First-principles data

Compound; Space group; System; Theory; Remark; Volume per atom [Å3/atom]; experimental value
C13H10N4O5; C2; +1.5% biaxial strain in the (010) plane; PET-MAD-S 1.6+D3(BJ) (machine-learned potential); -; 9.8; unstrained C13H10N4O5 (C2): volume = 9.89 Å³/atom (120 K, diffraction)
Y2NBi; P4/nmm, no. 129; -; GGA-PBEsol; -; 22.7; -
La2Pd4GaAl3; P-4m2, no. 115; -; HSE; -; 19.7; -
C4H9N7; P2_1/m, no. 11; pressurized to 8 GPa; MACE-MPA-0+D3(BJ) (machine-learned potential); -; 7.6; C4H9N7 (P21/m) at ambient pressure: volume = 9.42 Å³/atom (273 K, diffraction)
Ir3Pt2Al5; P4/mmm, no. 123; (001) biaxial strain, ε = -2%; OFR2; -; 13.6; -
MoSe2 (molybdenum(IV) selenide); P-6m2, no. 187; pressurized to 1.5 GPa; HSE06+D3; -; 21.1; -
TaNbN2; Cm; at 12 GPa; MACE-MPA-0 (machine-learned potential); -; 12.2; -
Ba2BiI; R-3m, no. 166; -; HSE; -; 47.4; -
Mn2CrSi; I4/mmm; -; r²SCAN; doubtful: it relaxed to a cell whose proportions differ from the given one's by over 8%; 12.1; -
Sr2Au2Bi; P4/mbm, no. 127; -; r²SCAN; -; 28.7; -
TiTa2WS8; P2/m, no. 10; -; HSE06+D3(BJ); -; 17.5; -
La2AgAuO4; P-1, no. 2; +1% strain applied along the [010] axis; PET-MAD-S 1.6 (machine-learned potential); -; 18.3; -
Ge6Se5Te; C2/m, no. 12; +1.5% strain applied along the [100] axis; GGA-PBEsol; -; 22.2; -
Mg3LaZr2; P4/mmm, no. 123; -; GGA-PBEsol; -; 23.6; -
Sc2Pd3Ag; P4mm; -2% biaxial strain in the (001) plane; MACE-MPA-0 (machine-learned potential); -; 17.4; -
Cs2SnBrCl3I2; Fmm2; -; HSE; -; 39.3; -
Nb2V3Fe; R-3m, no. 166; (0001) biaxial strain, ε = +0.8%; r²SCAN; -; 14.6; -
K4Pt2Te3Se; Cm, no. 8; -; MACE-MPA-0 (machine-learned potential); -; 32.3; -
Nb4Ir3Pt; P2/m, no. 10; pressurized to 5 GPa; GGA-PBEsol; -; 15.3; -
Zr5TaRu8Ga2; P2/m, no. 10; (100) biaxial strain, ε = +0.8%; r²SCAN; -; 16.3; -
RhC6N6H3; P-31m, no. 162; (0001) biaxial strain, ε = -2.4%; HSE; -; 13.5; -
Fe6Mn5Ni; Immm; -; MACE-MPA-0 (machine-learned potential); -; 11.0; -
GaAl3P3Bi; R3m, no. 160; -; GGA-PBEsol; -; 22.8; -
Ba3SnO4; Amm2, no. 38; -; WC; -; 19.9; -